Computed values

Ca4AuZn3 (Pmm2) | r2SCAN | bulk modulus: 39 GPa
LaSn2Ge (P4/mmm) | r2SCAN | bulk modulus: 63 GPa
KLiMgS2 (I-4m2) | r2SCAN | bulk modulus: 28 GPa
Rb2Sb4S7 (P-1) | r²SCAN+rVV10 | bulk modulus: 18 GPa
Y2Ir (Pnma) | r2SCAN | bulk modulus: 75 GPa
BaP2 (Pc) | r²SCAN+rVV10 | bulk modulus: 38 GPa
La3Rh2AgIn3 (P-62m) | r2SCAN | bulk modulus: 81 GPa
Cu2MnTe2 (F-43m) | r2SCAN | bulk modulus: 64 GPa
Cr2TiO8 (C2/c) | r²SCAN+rVV10 | bulk modulus: 17 GPa
CaFeNiGe2 (I-4m2) | r2SCAN | bulk modulus: 90 GPa
CmTaO4 (P2/c) | r2SCAN | bulk modulus: 157 GPa
LaIr2Ge2 (P4/nmm) | r2SCAN | bulk modulus: 162 GPa
SrRuRhSi2 (I-4m2) | r2SCAN | bulk modulus: 89 GPa
SrSbAs (P21/m) | r²SCAN+rVV10 | bulk modulus: 42 GPa
Zr5Cu3 (P4/mmm) | r2SCAN | bulk modulus: 116 GPa
Ti2NbSb (P4/mmm) | r2SCAN | bulk modulus: 136 GPa
Hf5TiN6 (C2/m) | r2SCAN | bulk modulus: 278 GPa
Sc3ZnIn (Cmcm) | r2SCAN | bulk modulus: 71 GPa
CaSb2Te4 (R-3m) | r²SCAN+rVV10 | bulk modulus: 32 GPa
Cu8Au (I4/mmm) | r2SCAN | bulk modulus: 163 GPa
C10H18O4Pb (P-1) | r²SCAN+rVV10 | bulk modulus: 14 GPa
Y4IrIn3 (P4/mmm) | r2SCAN | bulk modulus: 71 GPa
LiYSiO4 (P21/c) | r2SCAN | bulk modulus: 120 GPa
PtTe2S6 (C2/m) | r²SCAN+rVV10 | bulk modulus: 27 GPa
TiTaNb2 (F-43m) | r2SCAN | bulk modulus: 154 GPa
TaNb4Sb4 (I4/m) | r2SCAN | bulk modulus: 102 GPa
NaFe4Sb12 skutterudite | r2SCAN | bulk modulus: 71 GPa; vs experiment: bulk modulus = 94 GPa (filled skutterudite, 300 K, high-pressure synchrotron powder XRD)
Cu2ZnSiTe2Se2 (Fmm2) | r2SCAN | bulk modulus: 62 GPa
RhAsS (P213) | r2SCAN | bulk modulus: 155 GPa
La3YGe2 (Immm) | r2SCAN | bulk modulus: 54 GPa
SrRuIrB2 (I-4m2) | r2SCAN | bulk modulus: 102 GPa
MnFeCoAl (F-43m) | r2SCAN | bulk modulus: 128 GPa